Computed values

Calculations on orthorhombic Mg4Mn4Sn2SiGe (space group #44) with HSE06 yield a theoretical VBM–CBM gap of 0.00 eV.
Calculations on MoP (space group P-6m2) (+1.5% biaxial strain in the (0001) plane) with HSE06 yield a theoretical VBM–CBM gap of 0.00 eV. As measured, unstrained MoP (P-6m2) has a band gap of 0 eV (a metal, no gap).
Calculations on orthorhombic Rb3CuI2 (space group #71) (+1.5% biaxial strain in the (001) plane) with HSE06 yield a theoretical VBM–CBM gap of 2.67 eV.
With PBEsol+SOC, we obtain for Ta2Si (space group I4/mcm) (+3% biaxial strain in the (001) plane, other dimensions held) a theoretical VBM–CBM gap of 0.00 eV. As measured, unstrained Ta2Si (I4/mcm) has a band gap of 0 eV (metallic, no gap).
Calculations on monoclinic Ga2TaNbO8 (space group #8) with r2SCAN+D3(BJ) yield a theoretical VBM–CBM gap of 4.16 eV.
With HSE06, we obtain for monoclinic Ga4SiO8 (space group #12) (+3% biaxial strain in the (001) plane) a theoretical VBM–CBM gap of 4.14 eV.
With PBEsol+DMFT, we obtain for hexagonal LaNi2Ga (space group #194) a theoretical VBM–CBM gap of 0.00 eV.
Calculations on SiGeS4 (space group I41/a) with rVV10 yield a theoretical VBM–CBM gap of 0.76 eV.
Calculations on orthorhombic GaAl2Sb3 (space group #44) with GW (G0W0 from r2SCAN) yield a theoretical VBM–CBM gap of 1.54 eV.
With HSE06, we obtain for orthorhombic HfNb2Ni6Ga3 (space group #71) a theoretical VBM–CBM gap of 0.00 eV.
Calculations on tetragonal Tl2HgSiSe4 (space group #121) (+2.4% shear strain between [110] and [001]) with DD-RSH-CAM yield a theoretical VBM–CBM gap of 1.61 eV.
Calculations on monoclinic Rb2TiF4Cl2 (space group #12) with HSE06 yield a theoretical VBM–CBM gap of 4.98 eV.
With HSE06, we obtain for monoclinic La4Si3GeO14 (space group #6) a theoretical VBM–CBM gap of 6.30 eV.
With HSE06, we obtain for monoclinic Ga2Al3As5 (space group #8) (at 1 GPa) a theoretical VBM–CBM gap of 2.04 eV.
Calculations on cubic AgNi4Sn (space group #216) (on the lattice of AgCu4Sn) with HSE06 yield a theoretical VBM–CBM gap of 0.00 eV.
Calculations on tetragonal Ca2SiTe4 (space group #121) with HSE06 yield a theoretical VBM–CBM gap of 2.18 eV.
Calculations on trigonal Y2LuAuZn2 (space group #164) with LDA+U yield a theoretical VBM–CBM gap of 0.00 eV.
Calculations on TaFeIrZn (space group F-43m) with PBEsol yield a theoretical VBM–CBM gap of 0.00 eV.
Calculations on trigonal Sn3PtS6Se2 (space group #156) with LDA yield a theoretical VBM–CBM gap of 0.26 eV.
Calculations on hexagonal ZrSi2 (space group #180) with PBEsol yield a theoretical VBM–CBM gap of 0.00 eV. When ZrSi2 (phase not stated) is measured, the band gap is 0 eV (metallic, no gap).
Calculations on rhombohedral NiZrF6 (space group #148) with PBEsol yield a theoretical VBM–CBM gap of 1.46 eV.
Calculations on orthorhombic Zn2SiO4 (space group #65) with PBE0 yield a theoretical VBM–CBM gap of 4.50 eV. As measured, Zn2SiO4 (willemite, R-3) has a band gap of 5.4 eV.
With r2SCAN, we obtain for orthorhombic KLiCu2Br4 (space group #23) a theoretical VBM–CBM gap of 2.31 eV.
Calculations on orthorhombic LaSi3 (space group #59) with HSE06 yield a theoretical VBM–CBM gap of 0.00 eV.
Calculations on ZrMo2O8 (space group Pmn21) with HSE06 yield a theoretical VBM–CBM gap of 4.65 eV.
Calculations on Ni2CuGa (space group P4/mmm) (+6.75% shear strain between [110] and [001]) with optB88-vdW yield a theoretical VBM–CBM gap of 0.00 eV.
With HSE06, we obtain for Cu7Si (space group Fm-3m) (-0.5% uniaxial strain along [110]) a theoretical VBM–CBM gap of 0.00 eV.
With HSE06, we obtain for tetragonal In2AlNSb2 (space group #119) a theoretical VBM–CBM gap of 0.00 eV.
With HSE06+D3(BJ), we obtain for rhombohedral Sb2Se2Te (space group #166) a theoretical VBM–CBM gap of 0.44 eV.
With HSE06+D3, we obtain for monoclinic InAlCl6 (space group #5) (+0.5% biaxial strain in the (001) plane) a theoretical VBM–CBM gap of 5.27 eV.
With r2SCAN+SOC, we obtain for trigonal SrRuTeO6 (space group #149) a theoretical VBM–CBM gap of 0.40 eV.
With r2SCAN+D3(BJ), we obtain for monoclinic SnPt2S2Te2Se2 (space group #8) a theoretical VBM–CBM gap of 0.22 eV.